First-principles data

We ran MS2 on cadmium telluride and found that its volume is 34.2 Å3/atom. Measurements on it find a volume of 34.01 Å³/atom (diffraction). When Mo₂Pd₂NiSi₄ (molybdenum palladium nickel silicide) (space group P3m1, #156) is calculated with DFT-PBEsol, the D(E) averaged from about 0.2 eV below to about 0.2 eV above E_F is 0.490 states/eV per atom. When NbSiC₂ (space group P6₃mc, #186) (pressure: 12 GPa) is calculated with DFT-PBE, the D(E_F) is 0.432 states/eV per atom. We ran HSE06@PBE on MoSTe (space group R3m) (+3.6% biaxial strain in the (0001) plane, other dimensions held) and found that its calculated E_gap is 0.67 eV. We ran MACE-MPA-0 (machine-learned potential) on Ta₂Nb₂MoC₅ (tantalum niobium molybdenum carbide) (space group R-3m, #166) and found that its volume is 11.1 Å3/atom. We ran DFT-PBEsol on intermetallic Ru₂CoPtAl₄ (space group Cmmm, #65) and found that its volume is 13.0 Å3/atom. We ran DFT-PBEsol on Fe₃AlSi (iron aluminum silicide) (space group Pm-3m, #221) and found that its elastic constant C11 is 344.4 GPa, its elastic constant C12 is 15.03 GPa, its elastic constant C44 is -4.56 GPa and its largest local spin magnetic moment μ_spin is 1.730 μ_B. We ran rigid-ion Morse (force field) on neodymia (space group P-3m1, #164) (biaxial ε_∥ = +1%, (0001) plane) and found that its volume is 15.8 Å3/atom. Experimentally, unstrained Nd2O3 (P321) has a volume of 15.35 Å³/atom (diffraction). When Ag7Cd (space group Cmmm) (+1% biaxial strain in the (010) plane) is calculated with DFT-PBEsol, the calculated E_gap is 0.00 eV. When cinnabar-type mercuric selenide (biaxial ε_∥ = +0.5%, (0001) plane) is calculated with PBE+D3(BJ), the (0001) out-of-plane strain is -0.421 %. When InScAl2N4 (space group P3m1) (-1% biaxial strain in the (10-10) plane) is calculated with hybrid DFT (HSE06) (remark: doubtful: it includes the strain energy of another functional's geometry), the E_strained − E_unstrained is -2.185 meV atom⁻¹. When BFN (space group Amm2, #38) (ferromagnetic order) is calculated with DFT (r2SCAN), the D(E) averaged from about 0.4 eV below to about 0.4 eV above E_F is 0.108 states/eV per atom, the spin polarisation of the electronic states near the Fermi level is -48.38 % and the largest local spin magnetic moment μ_spin is 3.988 μ_B. We ran WC on MoTiCr2N4 (space group P2/m) (on the lattice of HfTiCr2N4) and found that its D(E) averaged from about 0.2 eV below to about 0.2 eV above E_F is 0.511 states/eV per atom, its spin polarisation of the electronic states near the Fermi level is 24.69 % and its largest local spin magnetic moment μ_spin is 2.424 μ_B. When K4HgP2 (space group R-3m) is calculated with SevenNet-l3i5 (machine-learned potential), the volume is 36.6 Å3/atom. Experimentally, it has a volume of 35.78 Å³/atom (diffraction). We ran DFT-PBEsol on polar orthorhombic zirconium oxide and found that its Debye temperature from elastic wave velocities is 614.5 K. We ran DFT-PBE on LaLuAl₂O₆ (lanthanum lutetium aluminum oxide) (space group I-42m, #121) and found that its frequency of the lowest Γ-point optical mode (negative values denote imaginary frequencies) is -155.1 1/cm. We ran DFT (LDA) on Ga₅InP₆ (gallium indium phosphide) (space group P3m1, #156) and found that its CBM effective mass is 0.17 mₑ. We ran SevenNet-0 (machine-learned potential) on ScTaN2F2 (space group P-4m2) and found that its frequency of the lowest Γ-point optical mode (negative values denote imaginary frequencies) is -65.46 1/cm. When Sc₂Se₂Te (space group I-4m2, #119) is calculated with RPBE (remark: doubtful: the cell is unstable against strain in DFT), the elastic constant C44 is 10.61 GPa, the Poisson's ratio (Voigt–Reuss–Hill average) is 0.353, the longitudinal wave velocity of the polycrystalline aggregate is 4.066 km s⁻¹, the S-wave velocity of the polycrystalline material is 1.936 km s⁻¹ and the Debye temperature from elastic wave velocities is 207.9 K. We ran vdW-DF-cx on ScHgGe (space group F-43m) and found that its D(E) averaged from about 0.2 eV below to about 0.2 eV above E_F is 0.718 states/eV per atom and its average electron speed at the Fermi level is 4.385 10⁵ m/s. We ran DFT-PBE on intermetallic AlCu (space group P4/nmm, #129) and found that its volume is 13.9 Å3/atom. When AlCu (C2/m) is measured, the volume is 14.03 Å³/atom (diffraction). We ran MACE-MPA-0+D3(BJ) (machine-learned potential) on Lu₂GaScO₆ (lutetium gallium scandium oxide) (space group P-6m2, #187) and found that its volume is 12.4 Å3/atom. We ran DFT-PBEsol on intermetallic MnRuCo₂Sn₂ (space group P-3m1, #164) (using the MnRuCo₂Ge₂ cell parameters) and found that its net magnetic moment μ is 0.84 Bohr magnetons per atom. When PbAs₂S₄ (space group Pnma, #62) (pressure: 1.5 GPa) is calculated with HSE06@PBE, the calculated minimum direct band gap is 1.470 eV. We ran DFT-PBE on a free-standing 2D crystal of germanium monoselenide and found that its calculated minimum direct band gap is 1.150 eV. We ran DFT-PBE on Mn₂STe (space group P-6m2, #187) and found that its a is 3.772 Å, its cell parameter along the c axis is 6.359 Å, its calculated density is 5.712 g/cm³, its mean distance to the closest neighbouring atom is 2.641 Å, its shortest Te–X distance (X in the first shell) is 2.821 Å and its maximum distance from Te to its first-shell neighbors is 2.821 Å. When Ir₄GeSi₃ (space group Pm, #6) is calculated with DFT (r2SCAN) (remark: doubtful: it includes the strain energy of another functional's geometry), the formation energy from the elements is -0.63 eV atom⁻¹. We ran DFT-PBE on a free-standing 2D crystal of SnBiSbTe₄ (+1% equibiaxial in-plane strain) and found that its IP is 5.05 eV. When B1 scandium antimonide is calculated with PET-OMat-S (machine-learned potential), the bulk modulus K is 64 GPa. When it is measured, the bulk modulus is 58 GPa. We ran DFT-PBE on PbSbAsO₆ (space group P312, #149) (biaxial ε_∥ = -1%, (0001) plane) and found that its E_strained − E_unstrained is 2.719 meV atom⁻¹ and its average in-plane stress (tensile positive) is -2.879 GPa. We ran PBE+U on Na₃Li₃MnO₄ (sodium lithium manganese oxide) (space group P6₃mc, #186) and found that its net magnetic moment μ is 0.46 Bohr magnetons per atom. We ran GFN1-xTB (tight binding) on spinel magnesium gallate (space group Fd-3m, #227) (pressure: 6 GPa) and found that its volume is 10.5 Å3/atom.